MgGd2Ni2 (P4/mbm): calculated and measured properties

### Lattice constant a
| source | value | notes |
|---|---|---|
| expt. | 7.438 Å | single crystal, single-crystal X-ray diffraction |
| PBE+U | 7.396 Å | calculated |

### Lattice constant c
| source | value | notes |
|---|---|---|
| expt. | 3.753 Å | single crystal, single-crystal X-ray diffraction |
| PBE+U | 3.804 Å | calculated |